Li2MnF4 in Cmmm, -1% biaxial strain in the (001) plane | DFT (PBEsol) | mean atomic volume 11.1 Å³ per atom
ordered Na0.25Rb0.75H in #47 | DFT-LDA | mean atomic volume 21.8 Å³ per atom
AgCd2FeTe4 in #8 | SevenNet-l3i5 (machine-learned potential) | mean atomic volume 33.7 Å³ per atom
ordered Hg0.5Zn0.5Se in #160, +1.6% isotropic strain within the (11-20) plane | DFT (PBE) | mean atomic volume 27.5 Å³ per atom
MgHfSi2O7 in #5 | DFT (PBE) | mean atomic volume 11.8 Å³ per atom
Ti8C5 in #166 | DFT (PBEsol) | mean atomic volume 12.1 Å³ per atom
SiC in #44 | Tersoff (force field) | mean atomic volume 10.7 Å³ per atom [measured: SiC (R3m): volume = 10.33 Å³/atom (diffraction)]
CsW2N6 in #227 | PET-MAD-S 1.6 (machine-learned potential) | mean atomic volume 17.7 Å³ per atom
MgZrO3 in #99 | MACE-MPA-0+D3(BJ) (machine-learned potential) | mean atomic volume 14.6 Å³ per atom
MoSSe in P-6m2, -0.8% biaxial strain in the (0001) plane | GFN1-xTB (tight binding) (remark: doubtful: it relaxed to a cell whose proportions differ from the given one's by over 8%) | mean atomic volume 18.7 Å³ per atom
ordered Hf0.4Zr0.6N in #139 | DFT-LDA | mean atomic volume 11.4 Å³ per atom
Ga5YN6 in #8 | PET-OMat-S (machine-learned potential) | mean atomic volume 12.8 Å³ per atom